{"formula": "Zn2BiSb3", "sg": "No. 76", "xc": "HSE06 hybrid DFT", "calculated band gap [eV]": 1.19}
{"formula": "monoclinic CuO", "xc": "HSE06 hybrid DFT", "remark": "without spin-orbit coupling", "assured DOS mass md* for holes from HSE06 [m₀]": 1.49}
{"formula": "RbBiF4", "sg": "Pnma", "xc": "DD-r2SCANH with spin-orbit coupling", "calculated band gap [eV]": 7.45}
{"formula": "Mg2NbB6", "sg": "No. 191", "xc": "anisotropic Eliashberg theory in r2SCAN", "anisotropic Eliashberg Tc (r2SCAN) [K]": 45.7}
{"formula": "K2Te3", "sg": "No. 62", "measured": "volume 38.32 Å³/atom (diffraction)", "xc": "r2SCAN+rVV10", "volume [Å³ per atom]": 36.8}
{"formula": "Ag2GaBO4", "sg": "No. 82", "xc": "r2SCAN meta-GGA", "shear modulus [GPa]": 34, "Young modulus [GPa]": 94}
{"formula": "LaNi5Ge2", "sg": "No. 71", "xc": "phonons alone in r2SCAN, at 300 K", "r2SCAN electron mean free path at 300 K, including any spin-orbit correction [nm]": 5.1, "phonon-limited electrical resistivity at 300 K [μΩ-cm]": 41.47}
{"formula": "Y2RhIrTe2", "sg": "No. 122", "case": "temperature: 300", "xc": "Boltzmann equation in PET-MAD, on a structure that the potential relaxed and DFT didn't", "mean lattice thermal conductivity κL at 300 K (BTE, machine learning potential) [W/(m·K)]": 2.55, "maximum directional lattice thermal conductivity κ_lat at T = 300 K (BTE with MLIP force constants) [W/(m·K)]": 2.60, "phonon thermal conductivity κph in the direction where it is lowest, from the Boltzmann equation with an ML potential at 300 K [W/(m·K)]": 2.46, "κL,max/κL,min at 300 K (MLIP, BTE)": 1.06, "isotopically pure mean κL at 300 K (MLIP, BTE) [W/(m·K)]": 2.56, "average phonon broadening relative to mode frequency at 300 K from the BTE with a machine-learning force field [%]": 1.63}